crystal; space group; case; theory; remark; result; measured
TaCuLi₂Se₄; No. 111; temperature: 300; Boltzmann equation in PET-MAD, on a structure that the potential relaxed and DFT didn't; -; "average κ_L at room temperature (MLIP, BTE) 3.83 W m⁻¹ K⁻¹; κ_L along the highest-κ_L direction (BTE, MLIP, 300 K) 7.27 W m⁻¹ K⁻¹; κ_L along the lowest-κ direction at room temperature (MLIP, BTE) 2.11 W m⁻¹ K⁻¹; MLIP-based Boltzmann-transport lattice thermal conductivity anisotropy (highest/lowest direction) at room temperature 3.44; κ_L,avg (300 K, isotopically pure, BTE, MLIP) 3.90 W m⁻¹ K⁻¹; average fractional linewidth Γ/ω at room temperature from the phonon BTE with an ML potential 2.58 %"; -
Al₂GaSbAs₂; No. 156; temperature: 300; Boltzmann equation in PET-MAD, on a structure that the potential relaxed and DFT didn't; -; "average κ_L at room temperature (MLIP, BTE) 30.32 W m⁻¹ K⁻¹; κ_L along the highest-κ_L direction (BTE, MLIP, 300 K) 36.52 W m⁻¹ K⁻¹; κ_L along the lowest-κ direction at room temperature (MLIP, BTE) 17.90 W m⁻¹ K⁻¹; MLIP-based Boltzmann-transport lattice thermal conductivity anisotropy (highest/lowest direction) at room temperature 2.04; κ_L,avg (300 K, isotopically pure, BTE, MLIP) 30.67 W m⁻¹ K⁻¹; average fractional linewidth Γ/ω at room temperature from the phonon BTE with an ML potential 0.45 %"; -
PdGe₂O₆; No. 136; temperature: 300; Boltzmann equation in PET-MAD, on a structure that the potential relaxed and DFT didn't; -; "average κ_L at room temperature (MLIP, BTE) 31.52 W m⁻¹ K⁻¹; κ_L along the highest-κ_L direction (BTE, MLIP, 300 K) 37.93 W m⁻¹ K⁻¹; κ_L along the lowest-κ direction at room temperature (MLIP, BTE) 28.32 W m⁻¹ K⁻¹; MLIP-based Boltzmann-transport lattice thermal conductivity anisotropy (highest/lowest direction) at room temperature 1.34; κ_L,avg (300 K, isotopically pure, BTE, MLIP) 33.37 W m⁻¹ K⁻¹; average fractional linewidth Γ/ω at room temperature from the phonon BTE with an ML potential 0.80 %"; -
RbNdTe2; P63/mmc; temperature: 300; Boltzmann equation in PET-OMat, on a structure that the potential relaxed and DFT didn't; -; "average κ_L at room temperature (MLIP, BTE) 1.57 W m⁻¹ K⁻¹; κ_L along the highest-κ_L direction (BTE, MLIP, 300 K) 1.92 W m⁻¹ K⁻¹; κ_L along the lowest-κ direction at room temperature (MLIP, BTE) 0.87 W m⁻¹ K⁻¹; MLIP-based Boltzmann-transport lattice thermal conductivity anisotropy (highest/lowest direction) at room temperature 2.21; κ_L,avg (300 K, isotopically pure, BTE, MLIP) 1.59 W m⁻¹ K⁻¹; average fractional linewidth Γ/ω at room temperature from the phonon BTE with an ML potential 2.02 %"; -
Pd₄CuO₅; No. 66; temperature: 300; Boltzmann equation in PET-MAD, on a structure that the potential relaxed and DFT didn't; -; "average κ_L at room temperature (MLIP, BTE) 34.59 W m⁻¹ K⁻¹; κ_L along the highest-κ_L direction (BTE, MLIP, 300 K) 37.96 W m⁻¹ K⁻¹; κ_L along the lowest-κ direction at room temperature (MLIP, BTE) 28.49 W m⁻¹ K⁻¹; MLIP-based Boltzmann-transport lattice thermal conductivity anisotropy (highest/lowest direction) at room temperature 1.33; κ_L,avg (300 K, isotopically pure, BTE, MLIP) 36.89 W m⁻¹ K⁻¹; average fractional linewidth Γ/ω at room temperature from the phonon BTE with an ML potential 0.60 %"; -
YSi₈O; No. 164; temperature: 300; Boltzmann equation in PET-MAD, on a structure that the potential relaxed and DFT didn't; -; "average κ_L at room temperature (MLIP, BTE) 28.80 W m⁻¹ K⁻¹; κ_L along the highest-κ_L direction (BTE, MLIP, 300 K) 36.78 W m⁻¹ K⁻¹; κ_L along the lowest-κ direction at room temperature (MLIP, BTE) 12.83 W m⁻¹ K⁻¹; MLIP-based Boltzmann-transport lattice thermal conductivity anisotropy (highest/lowest direction) at room temperature 2.87; κ_L,avg (300 K, isotopically pure, BTE, MLIP) 30.49 W m⁻¹ K⁻¹; average fractional linewidth Γ/ω at room temperature from the phonon BTE with an ML potential 0.52 %"; -
Cu₃CsO₂; No. 164; temperature: 300; Boltzmann equation in PET-MAD, on a structure that the potential relaxed and DFT didn't; -; "average κ_L at room temperature (MLIP, BTE) 1.19 W m⁻¹ K⁻¹; κ_L along the highest-κ_L direction (BTE, MLIP, 300 K) 1.49 W m⁻¹ K⁻¹; κ_L along the lowest-κ direction at room temperature (MLIP, BTE) 0.58 W m⁻¹ K⁻¹; MLIP-based Boltzmann-transport lattice thermal conductivity anisotropy (highest/lowest direction) at room temperature 2.58; κ_L,avg (300 K, isotopically pure, BTE, MLIP) 1.20 W m⁻¹ K⁻¹; average fractional linewidth Γ/ω at room temperature from the phonon BTE with an ML potential 3.93 %"; -
PtCuO₂; No. 47; temperature: 300, grain: 50; Boltzmann equation in PET-MAD, on a structure that the potential relaxed and DFT didn't; -; "average κ_L at room temperature (MLIP, BTE) 40.55 W m⁻¹ K⁻¹; κ_L along the highest-κ_L direction (BTE, MLIP, 300 K) 67.85 W m⁻¹ K⁻¹; κ_L along the lowest-κ direction at room temperature (MLIP, BTE) 23.31 W m⁻¹ K⁻¹; MLIP-based Boltzmann-transport lattice thermal conductivity anisotropy (highest/lowest direction) at room temperature 2.91; κ_L,avg (300 K, isotopically pure, BTE, MLIP) 41.72 W m⁻¹ K⁻¹; average fractional linewidth Γ/ω at room temperature from the phonon BTE with an ML potential 0.92 %"; -
W₃Y₂O₁₂; No. 15; temperature: 300; Boltzmann equation in PET-MAD, on a structure that the potential relaxed and DFT didn't; -; "average κ_L at room temperature (MLIP, BTE) 1.33 W m⁻¹ K⁻¹; κ_L along the highest-κ_L direction (BTE, MLIP, 300 K) 1.39 W m⁻¹ K⁻¹; κ_L along the lowest-κ direction at room temperature (MLIP, BTE) 1.22 W m⁻¹ K⁻¹; MLIP-based Boltzmann-transport lattice thermal conductivity anisotropy (highest/lowest direction) at room temperature 1.14; κ_L,avg (300 K, isotopically pure, BTE, MLIP) 1.33 W m⁻¹ K⁻¹; average fractional linewidth Γ/ω at room temperature from the phonon BTE with an ML potential 3.49 %"; -
trirutile VTa₂O₆; -; temperature: 300, grain: 50; Boltzmann equation in PET-OMat, on a structure that the potential relaxed and DFT didn't; without scattering by spins; "average κ_L at room temperature (MLIP, BTE) 7.92 W m⁻¹ K⁻¹; κ_L along the highest-κ_L direction (BTE, MLIP, 300 K) 8.47 W m⁻¹ K⁻¹; κ_L along the lowest-κ direction at room temperature (MLIP, BTE) 6.83 W m⁻¹ K⁻¹; MLIP-based Boltzmann-transport lattice thermal conductivity anisotropy (highest/lowest direction) at room temperature 1.24; κ_L,avg (300 K, isotopically pure, BTE, MLIP) 7.92 W m⁻¹ K⁻¹; MLIP lattice thermal conductivity in the a direction at room temperature from the phonon BTE 8.47 W m⁻¹ K⁻¹"; -
Cs2Ba7O16; P-1; temperature: 300; Boltzmann equation in PET-MAD, on a structure that the potential relaxed and DFT didn't; -; "average κ_L at room temperature (MLIP, BTE) 1.53 W m⁻¹ K⁻¹; κ_L along the highest-κ_L direction (BTE, MLIP, 300 K) 1.71 W m⁻¹ K⁻¹; κ_L along the lowest-κ direction at room temperature (MLIP, BTE) 1.37 W m⁻¹ K⁻¹; MLIP-based Boltzmann-transport lattice thermal conductivity anisotropy (highest/lowest direction) at room temperature 1.24; κ_L,avg (300 K, isotopically pure, BTE, MLIP) 1.53 W m⁻¹ K⁻¹; average fractional linewidth Γ/ω at room temperature from the phonon BTE with an ML potential 6.45 %"; -
ZnMg₂O₃; No. 71; temperature: 300; Boltzmann equation in PET-MAD, on a structure that the potential relaxed and DFT didn't; -; "average κ_L at room temperature (MLIP, BTE) 14.79 W m⁻¹ K⁻¹; κ_L along the highest-κ_L direction (BTE, MLIP, 300 K) 16.29 W m⁻¹ K⁻¹; κ_L along the lowest-κ direction at room temperature (MLIP, BTE) 13.83 W m⁻¹ K⁻¹; MLIP-based Boltzmann-transport lattice thermal conductivity anisotropy (highest/lowest direction) at room temperature 1.18; κ_L,avg (300 K, isotopically pure, BTE, MLIP) 15.15 W m⁻¹ K⁻¹; average fractional linewidth Γ/ω at room temperature from the phonon BTE with an ML potential 2.10 %"; -
YBO₃; No. 63; temperature: 300; Boltzmann equation in PET-MAD, on a structure that the potential relaxed and DFT didn't; -; "average κ_L at room temperature (MLIP, BTE) 7.10 W m⁻¹ K⁻¹; κ_L along the highest-κ_L direction (BTE, MLIP, 300 K) 8.41 W m⁻¹ K⁻¹; κ_L along the lowest-κ direction at room temperature (MLIP, BTE) 6.08 W m⁻¹ K⁻¹; MLIP-based Boltzmann-transport lattice thermal conductivity anisotropy (highest/lowest direction) at room temperature 1.38; κ_L,avg (300 K, isotopically pure, BTE, MLIP) 7.13 W m⁻¹ K⁻¹; average fractional linewidth Γ/ω at room temperature from the phonon BTE with an ML potential 1.60 %"; -
IrRuSb₅Te; No. 12; temperature: 300, grain: 50; Boltzmann equation in PET-MAD, on a structure that the potential relaxed and DFT didn't; without scattering by electrons; "average κ_L at room temperature (MLIP, BTE) 11.51 W m⁻¹ K⁻¹; κ_L along the highest-κ_L direction (BTE, MLIP, 300 K) 12.31 W m⁻¹ K⁻¹; κ_L along the lowest-κ direction at room temperature (MLIP, BTE) 10.70 W m⁻¹ K⁻¹; MLIP-based Boltzmann-transport lattice thermal conductivity anisotropy (highest/lowest direction) at room temperature 1.15; κ_L,avg (300 K, isotopically pure, BTE, MLIP) 11.66 W m⁻¹ K⁻¹; MLIP lattice thermal conductivity in the a direction at room temperature from the phonon BTE 11.27 W m⁻¹ K⁻¹"; -
V₂O₅; No. 15; temperature: 300; Boltzmann equation in PET-MAD, on a structure that the potential relaxed and DFT didn't; -; "average κ_L at room temperature (MLIP, BTE) 5.56 W m⁻¹ K⁻¹; κ_L along the highest-κ_L direction (BTE, MLIP, 300 K) 8.06 W m⁻¹ K⁻¹; κ_L along the lowest-κ direction at room temperature (MLIP, BTE) 3.66 W m⁻¹ K⁻¹; MLIP-based Boltzmann-transport lattice thermal conductivity anisotropy (highest/lowest direction) at room temperature 2.20; κ_L,avg (300 K, isotopically pure, BTE, MLIP) 5.56 W m⁻¹ K⁻¹; average fractional linewidth Γ/ω at room temperature from the phonon BTE with an ML potential 2.73 %"; V2O5 (Pmmn): thermal conductivity 4.4 W/(m K) (298 K)
Tb₅O₄F₇; No. 7; temperature: 300; Boltzmann equation in PET-OMat, on a structure that the potential relaxed and DFT didn't; -; "average κ_L at room temperature (MLIP, BTE) 1.88 W m⁻¹ K⁻¹; κ_L along the highest-κ_L direction (BTE, MLIP, 300 K) 2.45 W m⁻¹ K⁻¹; κ_L along the lowest-κ direction at room temperature (MLIP, BTE) 1.56 W m⁻¹ K⁻¹; MLIP-based Boltzmann-transport lattice thermal conductivity anisotropy (highest/lowest direction) at room temperature 1.57; κ_L,avg (300 K, isotopically pure, BTE, MLIP) 1.88 W m⁻¹ K⁻¹; average fractional linewidth Γ/ω at room temperature from the phonon BTE with an ML potential 3.70 %"; -
K5InSe4; Pbca; temperature: 300; Boltzmann equation in PET-MAD, on a structure that the potential relaxed and DFT didn't; -; "average κ_L at room temperature (MLIP, BTE) 0.39 W m⁻¹ K⁻¹; κ_L along the highest-κ_L direction (BTE, MLIP, 300 K) 0.41 W m⁻¹ K⁻¹; κ_L along the lowest-κ direction at room temperature (MLIP, BTE) 0.38 W m⁻¹ K⁻¹; MLIP-based Boltzmann-transport lattice thermal conductivity anisotropy (highest/lowest direction) at room temperature 1.09; κ_L,avg (300 K, isotopically pure, BTE, MLIP) 0.39 W m⁻¹ K⁻¹; average fractional linewidth Γ/ω at room temperature from the phonon BTE with an ML potential 4.86 %"; -
CuYO₃; No. 62; temperature: 300; Boltzmann equation in PET-MAD, on a structure that the potential relaxed and DFT didn't; -; "average κ_L at room temperature (MLIP, BTE) 8.74 W m⁻¹ K⁻¹; κ_L along the highest-κ_L direction (BTE, MLIP, 300 K) 12.81 W m⁻¹ K⁻¹; κ_L along the lowest-κ direction at room temperature (MLIP, BTE) 5.81 W m⁻¹ K⁻¹; MLIP-based Boltzmann-transport lattice thermal conductivity anisotropy (highest/lowest direction) at room temperature 2.20; κ_L,avg (300 K, isotopically pure, BTE, MLIP) 8.80 W m⁻¹ K⁻¹; average fractional linewidth Γ/ω at room temperature from the phonon BTE with an ML potential 1.18 %"; -
VZnMg₂O₄; No. 123; temperature: 300; Boltzmann equation in PET-OMat, on a structure that the potential relaxed and DFT didn't; -; "average κ_L at room temperature (MLIP, BTE) 11.94 W m⁻¹ K⁻¹; κ_L along the highest-κ_L direction (BTE, MLIP, 300 K) 12.03 W m⁻¹ K⁻¹; κ_L along the lowest-κ direction at room temperature (MLIP, BTE) 11.77 W m⁻¹ K⁻¹; MLIP-based Boltzmann-transport lattice thermal conductivity anisotropy (highest/lowest direction) at room temperature 1.02; κ_L,avg (300 K, isotopically pure, BTE, MLIP) 12.14 W m⁻¹ K⁻¹; average fractional linewidth Γ/ω at room temperature from the phonon BTE with an ML potential 2.62 %"; -
GaSiSe; P-3m1; temperature: 300; Boltzmann equation in PET-MAD, on a structure that the potential relaxed and DFT didn't; -; "average κ_L at room temperature (MLIP, BTE) 31.30 W m⁻¹ K⁻¹; κ_L,avg (300 K, isotopically pure, BTE, MLIP) 34.14 W m⁻¹ K⁻¹; average fractional linewidth Γ/ω at room temperature from the phonon BTE with an ML potential 0.58 %; proportion of lattice thermal conductivity due to interband phonon tunnelling at room temperature (Boltzmann transport, machine-learned interatomic potential) 0.17 %; relative weight of the four-phonon channel in the scattering of phonons that carry heat, from MLIP-based Boltzmann transport at room temperature 8.9 %; Λ at κ_cum/κ_L = 0.5 (MLP-based phonon BTE, 300 K) 240.2 nm"; -
NiGeO₃; No. 62; temperature: 300; Boltzmann equation in PET-OMat, on a structure that the potential relaxed and DFT didn't; -; "average κ_L at room temperature (MLIP, BTE) 15.96 W m⁻¹ K⁻¹; κ_L along the highest-κ_L direction (BTE, MLIP, 300 K) 25.68 W m⁻¹ K⁻¹; κ_L along the lowest-κ direction at room temperature (MLIP, BTE) 8.08 W m⁻¹ K⁻¹; MLIP-based Boltzmann-transport lattice thermal conductivity anisotropy (highest/lowest direction) at room temperature 3.18; κ_L,avg (300 K, isotopically pure, BTE, MLIP) 16.40 W m⁻¹ K⁻¹; average fractional linewidth Γ/ω at room temperature from the phonon BTE with an ML potential 1.29 %"; -
AlLaTeO₆; No. 149; temperature: 300; Boltzmann equation in PET-MAD, on a structure that the potential relaxed and DFT didn't; -; "average κ_L at room temperature (MLIP, BTE) 8.42 W m⁻¹ K⁻¹; κ_L along the highest-κ_L direction (BTE, MLIP, 300 K) 8.63 W m⁻¹ K⁻¹; κ_L along the lowest-κ direction at room temperature (MLIP, BTE) 8.00 W m⁻¹ K⁻¹; MLIP-based Boltzmann-transport lattice thermal conductivity anisotropy (highest/lowest direction) at room temperature 1.08; κ_L,avg (300 K, isotopically pure, BTE, MLIP) 8.47 W m⁻¹ K⁻¹; average fractional linewidth Γ/ω at room temperature from the phonon BTE with an ML potential 1.14 %"; -
Pt₂Y₂O₅; No. 84; temperature: 300, grain: 50; Boltzmann equation in PET-MAD, on a structure that the potential relaxed and DFT didn't; -; "average κ_L at room temperature (MLIP, BTE) 5.93 W m⁻¹ K⁻¹; κ_L along the highest-κ_L direction (BTE, MLIP, 300 K) 7.56 W m⁻¹ K⁻¹; κ_L along the lowest-κ direction at room temperature (MLIP, BTE) 5.11 W m⁻¹ K⁻¹; MLIP-based Boltzmann-transport lattice thermal conductivity anisotropy (highest/lowest direction) at room temperature 1.48; κ_L,avg (300 K, isotopically pure, BTE, MLIP) 5.94 W m⁻¹ K⁻¹; average fractional linewidth Γ/ω at room temperature from the phonon BTE with an ML potential 1.82 %"; -
LuHfZr₄GeTaO₁₆; No. 17; temperature: 300; Boltzmann equation in PET-MAD, on a structure that the potential relaxed and DFT didn't; -; "average κ_L at room temperature (MLIP, BTE) 2.01 W m⁻¹ K⁻¹; κ_L along the highest-κ_L direction (BTE, MLIP, 300 K) 2.62 W m⁻¹ K⁻¹; κ_L along the lowest-κ direction at room temperature (MLIP, BTE) 1.46 W m⁻¹ K⁻¹; MLIP-based Boltzmann-transport lattice thermal conductivity anisotropy (highest/lowest direction) at room temperature 1.80; κ_L,avg (300 K, isotopically pure, BTE, MLIP) 2.03 W m⁻¹ K⁻¹; average fractional linewidth Γ/ω at room temperature from the phonon BTE with an ML potential 2.67 %"; -
CsSb; No. 14; temperature: 300; Boltzmann equation in PET-MAD, on a structure that the potential relaxed and DFT didn't; -; "average κ_L at room temperature (MLIP, BTE) 0.36 W m⁻¹ K⁻¹; κ_L along the highest-κ_L direction (BTE, MLIP, 300 K) 0.49 W m⁻¹ K⁻¹; κ_L along the lowest-κ direction at room temperature (MLIP, BTE) 0.24 W m⁻¹ K⁻¹; MLIP-based Boltzmann-transport lattice thermal conductivity anisotropy (highest/lowest direction) at room temperature 2.10; κ_L,avg (300 K, isotopically pure, BTE, MLIP) 0.36 W m⁻¹ K⁻¹; average fractional linewidth Γ/ω at room temperature from the phonon BTE with an ML potential 4.10 %"; -
Cu3Mg2SbO6; P63/mcm; temperature: 300, grain: 50; Boltzmann equation in PET-MAD, on a structure that the potential relaxed and DFT didn't; -; "average κ_L at room temperature (MLIP, BTE) 17.81 W m⁻¹ K⁻¹; κ_L,avg (300 K, isotopically pure, BTE, MLIP) 18.53 W m⁻¹ K⁻¹; average fractional linewidth Γ/ω at room temperature from the phonon BTE with an ML potential 1.04 %; proportion of lattice thermal conductivity due to interband phonon tunnelling at room temperature (Boltzmann transport, machine-learned interatomic potential) 2.11 %; relative weight of the four-phonon channel in the scattering of phonons that carry heat, from MLIP-based Boltzmann transport at room temperature 6.9 %; Λ at κ_cum/κ_L = 0.5 (MLP-based phonon BTE, 300 K) 70.6 nm"; -
Sc₂Si₂O₇; No. 12; temperature: 300; Boltzmann equation in PET-MAD, on a structure that the potential relaxed and DFT didn't; -; "average κ_L at room temperature (MLIP, BTE) 10.10 W m⁻¹ K⁻¹; κ_L along the highest-κ_L direction (BTE, MLIP, 300 K) 11.04 W m⁻¹ K⁻¹; κ_L along the lowest-κ direction at room temperature (MLIP, BTE) 9.11 W m⁻¹ K⁻¹; MLIP-based Boltzmann-transport lattice thermal conductivity anisotropy (highest/lowest direction) at room temperature 1.21; κ_L,avg (300 K, isotopically pure, BTE, MLIP) 10.12 W m⁻¹ K⁻¹; average fractional linewidth Γ/ω at room temperature from the phonon BTE with an ML potential 1.87 %"; thermal conductivity 9.3 W/(m K) (polycrystal, 295 K, steady-state thermoreflectance)
BeGa2SnP4; I-4; temperature: 300; Boltzmann equation in PET-MAD, on a structure that the potential relaxed and DFT didn't; -; "average κ_L at room temperature (MLIP, BTE) 32.20 W m⁻¹ K⁻¹; κ_L along the highest-κ_L direction (BTE, MLIP, 300 K) 34.29 W m⁻¹ K⁻¹; κ_L along the lowest-κ direction at room temperature (MLIP, BTE) 28.03 W m⁻¹ K⁻¹; MLIP-based Boltzmann-transport lattice thermal conductivity anisotropy (highest/lowest direction) at room temperature 1.22; κ_L,avg (300 K, isotopically pure, BTE, MLIP) 34.35 W m⁻¹ K⁻¹; average fractional linewidth Γ/ω at room temperature from the phonon BTE with an ML potential 0.42 %"; -
Rb6BaPb8O12; R3; temperature: 300; Boltzmann equation in PET-MAD, on a structure that the potential relaxed and DFT didn't; -; "average κ_L at room temperature (MLIP, BTE) 0.60 W m⁻¹ K⁻¹; κ_L along the highest-κ_L direction (BTE, MLIP, 300 K) 0.61 W m⁻¹ K⁻¹; κ_L along the lowest-κ direction at room temperature (MLIP, BTE) 0.58 W m⁻¹ K⁻¹; MLIP-based Boltzmann-transport lattice thermal conductivity anisotropy (highest/lowest direction) at room temperature 1.06; κ_L,avg (300 K, isotopically pure, BTE, MLIP) 0.60 W m⁻¹ K⁻¹; average fractional linewidth Γ/ω at room temperature from the phonon BTE with an ML potential 7.30 %"; -
Ir₃Pt₂Tl₂KTe₁₀; No. 12; temperature: 300; Boltzmann equation in PET-MAD, on a structure that the potential relaxed and DFT didn't; -; "average κ_L at room temperature (MLIP, BTE) 0.93 W m⁻¹ K⁻¹; κ_L along the highest-κ_L direction (BTE, MLIP, 300 K) 1.43 W m⁻¹ K⁻¹; κ_L along the lowest-κ direction at room temperature (MLIP, BTE) 0.22 W m⁻¹ K⁻¹; MLIP-based Boltzmann-transport lattice thermal conductivity anisotropy (highest/lowest direction) at room temperature 6.58; κ_L,avg (300 K, isotopically pure, BTE, MLIP) 0.94 W m⁻¹ K⁻¹; average fractional linewidth Γ/ω at room temperature from the phonon BTE with an ML potential 2.37 %"; -
PdO; No. 131; temperature: 300; Boltzmann equation in PET-MAD, on a structure that the potential relaxed and DFT didn't; -; "average κ_L at room temperature (MLIP, BTE) 73.55 W m⁻¹ K⁻¹; κ_L along the highest-κ_L direction (BTE, MLIP, 300 K) 79.65 W m⁻¹ K⁻¹; κ_L along the lowest-κ direction at room temperature (MLIP, BTE) 70.49 W m⁻¹ K⁻¹; MLIP-based Boltzmann-transport lattice thermal conductivity anisotropy (highest/lowest direction) at room temperature 1.13; κ_L,avg (300 K, isotopically pure, BTE, MLIP) 86.55 W m⁻¹ K⁻¹; average fractional linewidth Γ/ω at room temperature from the phonon BTE with an ML potential 0.35 %"; -
AlGaBeSe₄; No. 82; temperature: 300; Boltzmann equation in PET-MAD, on a structure that the potential relaxed and DFT didn't; -; "average κ_L at room temperature (MLIP, BTE) 14.03 W m⁻¹ K⁻¹; κ_L along the highest-κ_L direction (BTE, MLIP, 300 K) 14.54 W m⁻¹ K⁻¹; κ_L along the lowest-κ direction at room temperature (MLIP, BTE) 13.77 W m⁻¹ K⁻¹; MLIP-based Boltzmann-transport lattice thermal conductivity anisotropy (highest/lowest direction) at room temperature 1.06; κ_L,avg (300 K, isotopically pure, BTE, MLIP) 14.77 W m⁻¹ K⁻¹; average fractional linewidth Γ/ω at room temperature from the phonon BTE with an ML potential 0.59 %"; -